famatinite-type Cu3SbSe4: calculated and measured properties

Mean speed of sound
- calculated, r2SCAN+rVV10: 2.22 km/s
- calculated, DFT (r2SCAN): 2.28 km/s
- experiment: 2.256 km/s (polycrystal, 96.6% dense, 295 K, from measured longitudinal and transverse sound velocities)

Thermal expansion at 300 K
- calculated, r2SCAN, quasi-harmonic to first order: 11 10⁻⁶/K
- calculated, DFT (r2SCAN): 11 10⁻⁶/K
- experiment: 12.4 10⁻⁶/K (300 K)

Young's modulus
- calculated, vdW-DF3-opt2: 52.1 GPa
- calculated, SCAN: 62.4 GPa
- calculated, PBE0: 68.2 GPa
- calculated, BLYP: 50.5 GPa
- calculated, hybrid DFT (HSE06): 68.9 GPa
- calculated, DFT-PBEsol: 58.6 GPa
- calculated, PBE+D3: 55 GPa
- calculated, DFT-PBE: 54.7 GPa
- calculated, DFT (LDA): 63.3 GPa
- calculated, r2SCAN0: 73.5 GPa
- calculated, BEEF-vdW: 51 GPa
- calculated, DFT (r2SCAN): 63 GPa
- calculated, OFR2: 59.3 GPa
- calculated, HSE06+D3: 71 GPa
- experiment: 53 GPa (298 K)

Shear modulus
- calculated, revPBE+D3: 19.3 GPa
- calculated, r2SCAN0: 28.1 GPa
- calculated, rev-vdW-DF2: 19.1 GPa
- calculated, BLYP: 19.1 GPa
- calculated, HSEsol: 28.1 GPa
- calculated, vdW-DF3-opt2: 19.1 GPa
- calculated, DFT (r2SCAN): 23.8 GPa
- calculated, hybrid DFT (HSE06): 26.4 GPa
- calculated, DFT (LDA): 23.2 GPa
- calculated, PBE0: 26 GPa
- calculated, rVV10: 18 GPa
- calculated, DFT-PBE: 20.4 GPa
- calculated, DFT-PBEsol: 21.6 GPa
- calculated, PBE+D3: 20.2 GPa
- experiment: 19 GPa (298 K)

Volume
- calculated, PBE+D3: 22.35 Å³/atom
- calculated, AM05: 22.3 Å³/atom
- calculated, r2SCAN+rVV10: 22.3 Å³/atom
- calculated, DFT (LDA): 21.41 Å³/atom
- calculated, vdW-DF-cx: 22.52 Å³/atom
- calculated, r2SCAN+D3: 22.21 Å³/atom
- calculated, DFT-PBEsol: 22.13 Å³/atom
- calculated, optB86b-vdW: 22.91 Å³/atom
- calculated, PBE0: 22.89 Å³/atom
- calculated, hybrid DFT (HSE06): 22.94 Å³/atom
- calculated, BLYP: 25.09 Å³/atom
- calculated, DFT-PBE: 23.4 Å³/atom
- calculated, DFT (r2SCAN): 22.63 Å³/atom
- calculated, r2SCANh: 22.52 Å³/atom
- experiment: 22.59 Å³/atom (diffraction)

Transverse speed of sound
- calculated, r2SCAN+rVV10, from the elastic constants: 2 km/s
- calculated, DFT (r2SCAN): 2.03 km/s
- experiment: 1.8 km/s (298 K, ultrasound)
- experiment: 2.01 km/s (at room temperature, on a polycrystal of 96.6% density)
- experiment: 2.012 km/s (polycrystal, 96.6% dense, 295 K, sound velocity measurement)